Simulation summary

| formula | symmetry | theory | volume [Å³ per atom] | observed |
|---|---|---|---|---|
| Ba4MgZn3Ge4 | Imm2 | r2SCAN | 28.5 | - |
| lanthanum lutetium oxide (LaLuO3) | P3m1 | PBEsol | 14.3 | - |
| NbVO5 | P21/m | HSE06 | 13.1 | - |
| HoAu2 | I4/mmm | PBEsol | 20.4 | volume 20.15 Å³/atom (diffraction) |